At the rSCAN level, Ge2BiInTe5 (Cm) shows a calculated energy gap of 0.35 eV.
At the r2SCAN+D3(BJ)-ATM level, Sc2MgGeO6 (R3) (on the lattice of MgSc2SnO6) shows a calculated energy gap of 4.46 eV.
At the r2SCAN+D4+SOC level, intermetallic Zn4Al (Cmmm) (on the lattice of Au4Al) shows a calculated energy gap of 0.00 eV.
At the HSE06 level, zirconium niobium vanadium nitride (Zr2NbVN4) (P3m1) shows a calculated energy gap of 0.00 eV.
According to revM06, fluorite-type barium difluoride has a calculated energy gap of 10.31 eV. When BaF2 (Fm-3m) is measured, the band gap is 10.59 eV (fluorite, low temperature).
According to optB88-vdW, yttrium palladium germanide (YPd2Ge2) (I4/mmm) has a calculated energy gap of 0.00 eV.
At the M06-SX level, HfTiNbAu (P4mm) shows a calculated energy gap of 0.00 eV.
According to TASK, rubidium aluminum hydride (Rb3AlH6) (Fm-3m) has a calculated energy gap of 5.22 eV.
According to vdW-DF3-opt1, silver hafnium chloride (Ag2HfCl6) (R-3) has a calculated energy gap of 2.94 eV.
According to PBEsol, β-gallium sesquioxide (-1% uniaxial strain along [010]) has a calculated energy gap of 2.24 eV. Measurements on unstrained Ga2O3 (beta, monoclinic, C2/m) find a band gap of 4.85 eV.
At the B1WC level, bismuth oxyselenide (I4/mmm) (+3% biaxial strain in the (110) plane) shows a calculated energy gap of 1.16 eV.
According to HSE06, scandium tantalum phosphide (ScTaP2) (P4/mmm) has a calculated energy gap of 0.00 eV.
According to PBEsol, barium manganese germanide (BaMnGe) (P4/nmm) (at 3 GPa) has a calculated energy gap of 0.00 eV.
At the HSEsol+SOC level, delafossite PdCoO2 (R-3m) (-1.6% biaxial strain in the (10-10) plane) shows a calculated energy gap of 0.00 eV. In experiments on unstrained PdCoO2 (R-3m), the band gap is 0 eV (a metal, no gap).
According to PBEsol, dicalcium germanate (Ama2) has a calculated energy gap of 3.56 eV.
At the HSE06 level, Pb5MgSSe5 (P2/m) (+1.5% biaxial strain in the (001) plane) shows a calculated energy gap of 0.82 eV.
According to ωB97X, 3R-gallium monoselenide has a calculated energy gap of 5.97 eV. When it is measured, the band gap is 2.0 eV.
At the DD-RSH-CAM level, KTlI2 (R3m) shows a calculated energy gap of 4.52 eV.
According to LDA, Hg2BrI (P42cm) has a calculated energy gap of 0.00 eV.
At the optB88-vdW level, orthorhombic perovskite lanthanum gallium oxide (+1.5% biaxial strain in the (001) plane) shows a calculated energy gap of 3.46 eV. Measurements on unstrained LaGaO3 (orthorhombic perovskite, Pnma) find a band gap of 4.4 eV.
At the HSE06 level, rock-salt magnesium telluride shows a calculated energy gap of 1.04 eV. Measurements on MgTe (phase not stated) find a band gap of 3.49 eV.
At the PBEsol+D3(BJ) level, Ca6Sn2O (Fm-3m) shows a calculated energy gap of 0.19 eV.
According to mBEEF, Cu2SiO3 (Cmc21) has a calculated energy gap of 1.58 eV.
At the HSE06 level, intermetallic ZrZn7 (Fm-3m) shows a calculated energy gap of 0.00 eV.